Q: What does PBE0@PBE give for N substituting for O in rutile GeO2 (P42/mnm) (1 in 16)?
A: The calculated largest eigenvalue gap in the neighborhood of the Fermi level is 3.603 eV, the calculated ε(lowest unoccupied) − ε(highest occupied) is 3.603 eV, the total spin magnetic moment of the cell is 1 μ_B and the largest atomic spin magnetic moment is 0.303 μ_B.
In experiments on undoped GeO2 (rutile, P42/mnm), the band gap is 4.68 eV.

Task: estimate the HSE06@PBE result for the $\mathrm{In_{Al}}$ defect in aluminium nitride (substituted fraction x = 1/24).
Answer: calculated largest eigenvalue gap in the neighborhood of the Fermi level 4.952 eV and calculated ε(lowest unoccupied) − ε(highest occupied) 4.952 eV
Experiment gives undoped AlN (wurtzite, P63mc) a band gap of 6.23 eV.

Q: What does PBEsol give for the neutral $\mathrm{In_{Sc}}$ defect (site 2 of 3) in In$_{4}$GaSc$_{3}$N$_{8}$ (P3m1, no. 156) (calculated in a cell of 48 atoms)?
A: The calculated largest eigenvalue gap in the neighborhood of the Fermi level is 0.803 eV and the calculated ε(lowest unoccupied) − ε(highest occupied) is 0.803 eV.

Q: What does PBE0 give for the $\mathrm{Mg_{Zn}}$ defect in MnZnS$_{2}$ (Cm, no. 8) (substituted fraction x = 1/8)?
A: The calculated largest eigenvalue gap in the neighborhood of the Fermi level is 3.836 eV, the calculated ε(lowest unoccupied) − ε(highest occupied) is 3.836 eV, the total spin magnetic moment of the cell is 0.000 μ_B and the largest atomic spin magnetic moment is 4.400 μ_B.

Q: What does PBEsol give for tetragonal CsAuCl$_{3}$ perovskite (I4/mmm, no. 139)?
A: The calculated largest eigenvalue gap in the neighborhood of the Fermi level is 1.234 eV and the calculated ε(lowest unoccupied) − ε(highest occupied) is 0.560 eV.

Task: estimate the LDA result for the neutral $\mathrm{Vac_{N}}$ defect (next to 4 In) in In$_{3}$Ga$_{2}$AlN$_{6}$ (P3m1, no. 156) (calculated in a cell of 36 atoms).
Answer: calculated largest eigenvalue gap in the neighborhood of the Fermi level 0.868 eV and calculated ε(lowest unoccupied) − ε(highest occupied) 0.000 eV

Task: estimate the r2SCAN result for thorium oxide selenide (P4/nmm, no. 129).
Answer: calculated largest eigenvalue gap in the neighborhood of the Fermi level 1.231 eV and calculated ε(lowest unoccupied) − ε(highest occupied) 1.231 eV
In experiments on it, the band gap is 1.65 eV (single crystal, single-crystal optical absorption).

Q: What does PBEsol give for ScInSi$_{2}$O$_{7}$ (C2, no. 5)?
A: The calculated largest eigenvalue gap in the neighborhood of the Fermi level is 3.610 eV and the calculated ε(lowest unoccupied) − ε(highest occupied) is 3.610 eV.